Computed values

| Crystal | Symmetry | System | measured | Functional | Remark | Result |
|---|---|---|---|---|---|---|
| P-gold(I) bromide | - | (001) plane strained biaxially by +2.4%, remaining dimensions unchanged | - | HSE | - | calculated smallest direct gap 2.346 eV |
| HfSnS2Se2 | - | ultrathin sheet | - | r²SCAN | - | work function 6.14 eV |
| ZrNbMn | Imma | +1.6% uniaxial strain along [001], other dimensions held | - | SevenNet-0 (machine-learned potential) | doubtful: it relaxed to a cell whose proportions differ from the given one's by over 8% | energy relative to the unstrained cell 2.049 meV/atom; uniaxial stress, positive in tension 2.318 GPa |
| Al6N3PAs2 | Cm | - | - | PET-OMAD-S (machine-learned potential) | - | shear modulus (Hill average) 50.24 GPa; Young's modulus (Hill average) 131.0 GPa |
| ordered W0.5Mo0.5SSe | P-3m1 | -0.5% [1-100] uniaxial strain | - | r2SCAN+D3(BJ) | - | volume 19.1 Å³/atom |
| rhombohedral barium titanate | R3m | +1.5% biaxial strain parallel to (0001) | - | PET-OMAD-S (machine-learned potential) | - | energy relative to the unstrained cell 5.297 meV/atom; mean in-plane stress, positive in tension 4.259 GPa |
| ordered Sn0.75Si0.25O2 | Cmmm | +1% [001] uniaxial strain | - | GGA-PBE | without LO-TO splitting | highest zone-center phonon frequency 753 cm-1 |
| NbRe2 | P-3m1 | - | - | revPBE | - | volume 16.3 Å³/atom |
| VZrSe4 | P-6m2 | - | - | rev-vdW-DF2 | - | density 5.606 g/cm³; mean distance to the nearest neighbour 2.613 Å; lattice constant a 3.519 Å; lattice constant c 12.65 Å; mean distance from the Zr site to its 6 nearest neighbours 2.674 Å |
| PSbO4 | Cmmm | - | - | LDA | - | formation energy -1.70 eV/atom |
| NiAs-type MoN | P63/mmc | +2.25% biaxial strain in the (0001) plane, other dimensions held | - | LDA | - | density of states within about 0.2 eV of the Fermi level 0.474 states/eV per atom; mean Fermi velocity 6.792 10⁵ m/s |
| silicon carbide | P-6m2 | - | SiC (24-layer polytype, R3m): volume 10.37 Å³/atom (diffraction) | GGA-PBEsol | - | volume 8.9 Å³/atom |
| Th2N2S | I4/mmm | - | - | r²SCAN | - | mean electron effective mass 0.87 m_e |
| TiGeO4 | Cmmm | - | - | LDA | doubtful: it includes the strain energy of another functional's geometry | formation energy -2.69 eV/atom |
| NiO | Fm-3m | +1.6% biaxial strain in the (110) plane, other dimensions held | - | MACE-MPA-0 (machine-learned potential) | not the ground state | energy relative to the unstrained cell 7.320 meV/atom; mean in-plane stress, positive in tension 7.527 GPa |
| Al3As2Sb | P3m1 | under +1.5% shear between [11-20] and [1-100] | - | GW (G0W0@LDA) | - | calculated band gap 1.06 eV |
| IrAl2 | P4/mmm | +1% [110] uniaxial strain | - | LDA | - | volume 16.7 Å³/atom |
| WRuIrCo | Pmmm | in the NbRuIrCo lattice | - | r²SCAN | - | net magnetic moment 0.00 μB/atom |
| ordered Ge0.25Sn0.75O | - | ultrathin sheet | - | SevenNet-l3i5 (machine-learned potential) | - | formation energy -1.22 eV/atom |
| Ag2SnBr4Cl2 | I4/mmm | - | - | GGA-PBEsol | doubtful | hole mass (harmonic mean over directions) 1.196 m_e |
| zirconium monosilicide | Cmmm | - | ZrSi (Cmcm): volume 17.49 Å³/atom (diffraction) | GGA-PBE | - | volume 18.2 Å³/atom |
| HfSSe | - | ultrathin sheet | - | WC | - | lowest optical phonon at the zone centre (negative if imaginary) 106.5 cm⁻¹ |
| ordered Si0.5Ge0.375Sn0.125 | Pm | +1% biaxial strain parallel to (001) | - | HSE | doubtful: the step to a band edge, which was taken from another method's bands, may not hold here | calculated smallest direct gap 0.762 eV |
| CsAg3S2 | C2/m | - | - | GGA-PBEsol | - | formation energy -0.42 eV/atom |